Simulation summary

At the r2SCAN+D3(BJ)-ATM level, C54 TiGe2 in Fddd (+2% biaxial strain in the (100) plane) shows a cell volume per atom of 16 Å³ per atom. When unstrained TiGe2 (Fddd) is measured, the volume is 15.97 Å³/atom (diffraction).
According to SevenNet-l3i5 (machine-learned potential), Ta₅Al in Cmmm, no. 65 (remark: doubtful: it relaxed to a cell whose proportions differ from the given one's by over 8%) has a cell volume per atom of 18 Å³ per atom.